Computed values

GGA-PBE run on CuAu-ordered Al0.5In0.5As (P-4m2, #115), (001) plane strained biaxially by -1.2% finished: m_h* (harmonic average over directions) = 0.126 m_0, strain energy = 2.131 meV atom⁻¹, half-trace of the in-plane stress tensor (compression negative) = -1.070 GPa
GGA-PBE run on rhombohedral AlAs6Ga5 (R3, #146) finished: cell volume per atom = 24 Å^3/atom
GGA-PBEsol run on tetragonal Cs2I6PbSn (P4/mmm, #123) (remark: without LO-TO splitting) finished: highest optical phonon frequency at Γ = 116 cm^-1
GGA-PBEsol run on orthorhombic Fe3P4Pt3Sc (Amm2, #38), NM calculation (remark: doubtful: it includes the strain energy of another functional's geometry) finished: E − E_FM (reference started ferromagnetic) = -7.11 meV per Fe atom
GGA-PBE run on tetragonal AlBIn2N4 (I-4, #82) finished: formation enthalpy = -0.4 eV atom⁻¹
GGA-PBEsol run on tetragonal AlO6Pb2Ta (P4/mmm, #123), (001) plane strained biaxially by +0.5% (remark: doubtful) finished: electron effective mass m* = 0.43 m_0
PET-OMat-S (machine-learned potential) run on monoclinic ordered Zr0.125Ti0.875N (C2/m, #12), (001) plane strained biaxially by -1% finished: cell volume per atom = 10 Å^3/atom
r²SCAN run on monoclinic AlAs3Ga3P (Cm, #8), (010) plane strained biaxially by +2.4% finished: longest As–X distance (X = first-shell neighbor) = 2.518 Å, ε_⊥ (normal to the (010) plane) = -1.126 %
GGA-PBEsol run on hexagonal diplatinum silicide (P6_3/mmc, #194), at the lattice parameters of Ni2Si finished: calculated bandgap energy = 0.0 eV
GGA-PBEsol run on trigonal lithium thiogallate (P3m1, #156) (remark: doubtful) finished: m_h* (harmonic average over directions) = 0.832 m_0
HSE03 run on InGe2SbTe5 (P3m1) finished: calculated minimum direct band gap = 0.827 eV
r²SCAN run on orthorhombic titanium monosilicide (Cmmm, #65), (100) plane strained biaxially by -2.4% finished: density of electronic states g(E) within roughly 0.2 eV on either side of the Fermi level = 0.502 states/eV per atom
GFN1-xTB (tight binding) run on rhombohedral ordered W0.5Mo0.5S2 (R3m, #160), uniaxial strain ∥ [11-20]: +2% (remark: doubtful: it relaxed to a cell whose proportions differ from the given one's by over 8%) finished: m_h* (harmonic average over directions) = 0.635 m_0, strain energy = 3.344 meV atom⁻¹, stress along the uniaxial loading direction (positive for tension) = 3.075 GPa
GGA-PBEsol run on Cd2HgSe3 (P3m1) (remark: doubtful) finished: Voigt–Reuss–Hill shear modulus = 13.67 GPa, polycrystalline Young's modulus (Hill) = 37.71 GPa, elastic stiffness constant C11 = 74.98 GPa, elastic stiffness constant C12 = 44.31 GPa, elastic stiffness constant C13 = 37.14 GPa, elastic stiffness constant C33 = 80.91 GPa
RPBE run on rhombohedral dimolybdenum nitride (R-3m, #166) finished: density of electronic states g(E) within roughly 0.2 eV on either side of the Fermi level = 0.563 states/eV per atom, Fermi-surface average of v_F = 4.117 10⁵ m/s
LDA (VWN) run on WCoGe (P-62m), spins alternating (0001) planes (remark: doubtful: it includes the strain energy of another functional's geometry) finished: E − E(FM start) = -16.31 meV per Co atom
HSE run on monoclinic MgN4Si2Zn (Pc, #7), uniaxial strain ∥ [010]: +2.4% finished: calculated bandgap energy = 4.9 eV
r²SCAN run on STeTi, sheet, +1% uniaxial strain along the shortest lattice vector finished: strain energy = 0.677 meV atom⁻¹, uniaxial stress (tension positive) = 0.609 N/m
r2SCAN+rVV10 run on trigonal NbS2Se2W (P3m1, #156) (remark: doubtful: it includes the strain energy of another functional's geometry) finished: formation enthalpy = -0.9 eV atom⁻¹
SevenNet-l3i5 (machine-learned potential) run on tetragonal O6Pb2SnZr (P4/mmm, #123) finished: Voigt–Reuss–Hill shear modulus = 74.01 GPa, polycrystalline Young's modulus (Hill) = 190.6 GPa, elastic stiffness constant C11 = 246.9 GPa, elastic stiffness constant C12 = 119.3 GPa, elastic stiffness constant C13 = 86.92 GPa, elastic stiffness constant C33 = 266.1 GPa
PBEsol+U run on tetragonal erbium niobate (I-4m2, #119), (001) plane strained biaxially by +2% finished: calculated bandgap energy = 1.8 eV
PET-OMat-S (machine-learned potential) run on tetragonal Bi2GeTe4 (I-4m2, #119) finished: frequency of the lowest Γ-point optical mode (negative values denote imaginary frequencies) = -98.28 cm^-1
GFN1-xTB (tight binding) run on trigonal platinum disulfide (P-3m1, #164) finished: cell volume per atom = 16 Å^3/atom [expt.: volume 18.26 Å³/atom (diffraction)]
GGA-PBE run on monoclinic AlInN4Sc2 (C2/m, #12) finished: cell volume per atom = 11 Å^3/atom